Calculated properties

We ran DFT (r2SCAN) on oxygen-site bromine (4-fold site) in tetragonal Ti₄O₅ (No. 87) (site fraction 1/20) and found that its cell length a is 6.789 Å, its length of lattice vector c is 4.108 Å, its mean distance between the dopant and its 4 nearest neighbours is 2.528 Å and its change in average atomic volume is 5.035 %.

We ran DFT (r2SCAN) on monoclinic Cd₆S₅Se (No. 8) and found that its cell length a is 21.80 Å, its cell length b is 4.195 Å and its length of lattice vector c is 6.827 Å.

We ran DFT (PBEsol) on selenium-site carbon in rock-salt SnSe (No. 225) (site fraction 1/27) and found that its cell length a is 5.893 Å, its mean distance between the dopant and its 6 nearest neighbours is 2.534 Å and its change in average atomic volume is -1.984 %.

We ran DFT (r2SCAN) on nitrogen-site silicon (site 3 of 4) in monoclinic Ga₃N₂P (No. 8) (site fraction 1/12) and found that its cell length a is 12.75 Å, its cell length b is 3.462 Å, its length of lattice vector c is 8.200 Å, its mean distance between the dopant and its 4 nearest neighbours is 2.304 Å and its change in average atomic volume is 4.174 %.

When silicon-site arsenic (site 2 of 3) in rhombohedral Ni₂MoSi₃ (No. 160) (site fraction 1/12) is calculated with DFT (r2SCAN), the cell length a is 3.747 Å, the length of lattice vector c is 20.41 Å, the mean distance between the dopant and its 4 nearest neighbours is 2.286 Å and the change in average atomic volume is 1.272 %.

When monoclinic Cu₃NiPt₂ (No. 12) is calculated with DFT (r2SCAN), the cell length a is 8.617 Å, the cell length b is 2.675 Å and the length of lattice vector c is 7.249 Å.

When zinc-site lithium (next to 2 Au, 6 Mg and 2 Zn) in monoclinic Zn₄Au₂Mg₃ (No. 12) (site fraction 1/16) is calculated with DFT (r2SCAN), the cell length a is 12.82 Å, the cell length b is 4.293 Å, the length of lattice vector c is 6.088 Å, the mean distance between the dopant and its 10 nearest neighbours is 2.894 Å and the change in average atomic volume is -0.206 %.

We ran DFT (r2SCAN) on Au substituting for Ni (next to 3 Sb) in La2Ni2SbP (P-6m2) (1 in 8) and found that its cell length a is 4.241 Å, its length of lattice vector c is 8.486 Å, its mean distance between the dopant and its 3 nearest neighbours is 2.601 Å and its change in average atomic volume is 2.177 %.

When CdSiP2 (I-42d) is calculated with DFT (r2SCAN), the cell length a is 5.694 Å and the length of lattice vector c is 10.48 Å. As measured, it has a = 5.678 Å.

We ran DFT (r2SCAN) on Mn3In2Al (P2/m) and found that its cell length a is 4.132 Å, its cell length b is 3.949 Å, its length of lattice vector c is 6.561 Å, its ρ is 6.888 g/cm³, its mean nearest-neighbour distance is 2.809 Å and its average distance d_avg from In to the 12 nearest atoms is 2.903 Å.

We ran hybrid DFT (HSE06) on selenium-site sulfur (site 2 of 4) in wurtz-kesterite SnZnLi₂Se₄ (site fraction 1/16) and found that its cell length a is 6.712 Å, its cell length b is 7.071 Å, its length of lattice vector c is 10.70 Å, its mean distance between the dopant and its 4 nearest neighbours is 2.428 Å and its change in average atomic volume is -0.894 %.

We ran r2SCAN+D3(BJ) on monoclinic ZnHgSTe (No. 3) and found that its cell length a is 7.259 Å, its cell length b is 4.209 Å and its length of lattice vector c is 9.553 Å.

We ran DFT (r2SCAN) on antimony-site lead (site 4 of 5) in monoclinic BeSb₂ (No. 15) (doped with 3.12% lead) and found that its cell length a is 11.93 Å, its cell length b is 11.91 Å, its length of lattice vector c is 9.345 Å, its mean distance between the dopant and its 2 nearest neighbours is 2.472 Å and its change in average atomic volume is 0.137 %.

When orthorhombic PdNbSi (No. 62) is calculated with DFT (r2SCAN), the cell length a is 6.464 Å, the cell length b is 3.751 Å and the length of lattice vector c is 7.452 Å. Experiment gives PdNbSi (Pnma) a = 6.43, b = 3.767, c = 7.444 Å (Guinier powder X-ray diffraction, on the paper's own axes).

We ran DFT (PBEsol) on hexagonal PtCoFe₂ (No. 187) and found that its cell length a is 2.638 Å and its length of lattice vector c is 8.189 Å.

When Cd substituting for Ru in RuB (P-6m2) (1 in 18) is calculated with DFT (r2SCAN), the cell length a is 2.891 Å, the length of lattice vector c is 2.842 Å, the mean distance between the dopant and its 6 nearest neighbours is 2.348 Å and the change in average atomic volume is 2.021 %.

We ran DFT (r2SCAN) on nitrogen-site carbon (next to 3 W and 3 Y) in orthorhombic WYN₂ (No. 62) (site fraction 1/16) and found that its cell length a is 5.695 Å, its cell length b is 3.209 Å, its length of lattice vector c is 10.54 Å, its mean distance between the dopant and its 6 nearest neighbours is 2.310 Å and its change in average atomic volume is 0.530 %.

We ran DFT (PBEsol) on a (001) film of MgZrSb (about 7 Å thick (on the ordered crystal's own axes)) and found that its cell length a is 4.314 Å, its mean nearest-neighbour distance is 3.051 Å and its z_max − z_min of the atomic positions is 4.522 Å.

When monoclinic CsH₆AsC₂Se₂ (No. 15) is calculated with hybrid DFT (HSE06), the cell length a is 10.14 Å, the cell length b is 10.22 Å and the length of lattice vector c is 9.928 Å.

We ran DFT (r2SCAN) on S substituting for O (site 2 of 3) in KInGe2O6 (C2/c) (1 in 24) and found that its cell length a is 10.43 Å, its cell length b is 9.544 Å, its length of lattice vector c is 5.756 Å, its mean distance between the dopant and its 2 nearest neighbours is 2.185 Å and its change in average atomic volume is 2.542 %.

We ran hybrid DFT (HSE06) on silicon-site carbon in wurtz-stannite Cu₂MgSiSe₄ (site fraction 1/4) and found that its cell length a is 7.918 Å, its cell length b is 6.753 Å, its length of lattice vector c is 6.472 Å, its mean distance between the dopant and its 4 nearest neighbours is 2.010 Å and its change in average atomic volume is -3.017 %.

We ran DFT (r2SCAN) on oxygen-site fluorine in cubic La₄O (No. 221) (doped with 25% fluorine) and found that its cell length a is 5.228 Å, its mean distance between the dopant and its 6 nearest neighbours is 2.732 Å and its change in average atomic volume is 1.507 %.

When hexagonal Fe₆ZrGe₆ (No. 191) is calculated with DFT (PBEsol) (remark: not the ground state), the cell length a is 4.960 Å and the length of lattice vector c is 7.935 Å. In the lab, it shows a = 5.053, c = 8.028 Å (300 K, powder neutron diffraction).

When tantalum-site rhenium (next to 3 N and 3 O) in monoclinic TaNO (No. 12) (site fraction 1/12) is calculated with hybrid DFT (HSE06), the cell length a is 12.97 Å, the cell length b is 3.864 Å, the length of lattice vector c is 6.688 Å, the mean distance between the dopant and its 6 nearest neighbours is 2.019 Å and the change in average atomic volume is -0.201 %.